| Crystal | Space group | Case | Method | Remark | Result | measured |
|---|---|---|---|---|---|---|
| gamma-InSe | R3m | sheet, 2 layers | PBE+D3(BJ) | - | electron affinity 4.60 eV | InSe (layered, R3m): electron affinity = 4.45 eV (few layers) |
| wurtzite InN | P63mc | (11-20) surface, 7.1 Å film | HSE06+D3(BJ) | - | ionization energy 5.98 eV | - |
| FePtNi | P3m1 | (11-20) surface, 4.0 Å film | DFT (r2SCAN) | - | electronic density of states near the Fermi level (within about 0.2 eV) 0.852 states/eV per atom; spin polarization near the Fermi level -60.50 %; maximum atom-resolved spin moment 3.194 μB | - |
| CHf4N5Nb2 | P-3m1 | O_N (site 3 of 3), 20% O doping | DFT (PBEsol) | - | electronic density of states near the Fermi level (within about 0.4 eV) 0.288 states/eV per atom | - |
| (100) Al3As2Sb surface | Imm2 | 4.1 Å thick layer | hybrid DFT (HSE06) | - | computed minimum direct energy gap 2.573 eV | - |
| NiCu5 | C2/m | (010) surface, 3.6 Å film | DFT (PBEsol) | doubtful | electronic density of states near the Fermi level (within about 0.2 eV) 0.436 states/eV per atom | - |
| Nb3S2Se6Sn | - | two-dimensional crystal | WC | doubtful: it includes the strain energy of another functional's geometry | ΔE_mix vs. isostructural 2D Nb3SnS8 and 2D Nb3SnSe8 9.745 meV per atom | - |
| (001) indium surface | I-43d | 7.3 Å thick layer | DFT (PBEsol) | doubtful | electronic density of states near the Fermi level (within about 0.2 eV) 0.535 states/eV per atom | - |
| rock-salt LaTe | Fm-3m | - | LAK | - | electronic density of states near the Fermi level (within about 0.4 eV) 0.664 states/eV per atom | - |
| Hf2O8SiTi | P2 | - | DFT (PBEsol) | - | volume 11.8 Å^3/atom | - |
| ordered In0.5Ga0.5P | R-3m | - | PBE+D3(BJ) | - | electronic density of states near the Fermi level (within about 0.2 eV) 0.560 states/eV per atom; average v_F 6.661 10⁵ m/s | - |
| ordered PdSe1.25S0.75 | R3 | - | SevenNet-0 (machine-learned potential) | - | G_Hill 6.73 GPa; Young's modulus (Voigt–Reuss–Hill average) 19.64 GPa; Γ-point frequency of the computational cell's topmost phonon branch 232.7 cm-1; ν_H 0.458; isotropic aggregate V_P 3.629 km/s; polycrystalline shear wave velocity 1.008 km/s | - |
| (11-20) InO3Sc surface | R3c | 10.9 Å thick layer | DFT (PBE) | - | electron affinity 4.55 eV | - |
| (010) InSn surface | C2/m | 11.5 Å thick layer | DFT (PBEsol) | - | surface energy 0.42 J/m^2 | - |
| Ge2NbSi6Ti2Zr | C222 | - | DFT (PBEsol) | - | enthalpy of formation -0.61 eV atom⁻¹ | - |
| W4SeTe7 | Cm | As substituting for Te (site 6 of 7), 1 in 14 | hybrid DFT (HSE06) | doubtful | computed largest E_g near the Fermi energy 0.834 eV; total spin moment m_s of the cell 0.000 μB; maximum atom-resolved spin moment 0.000 μB | - |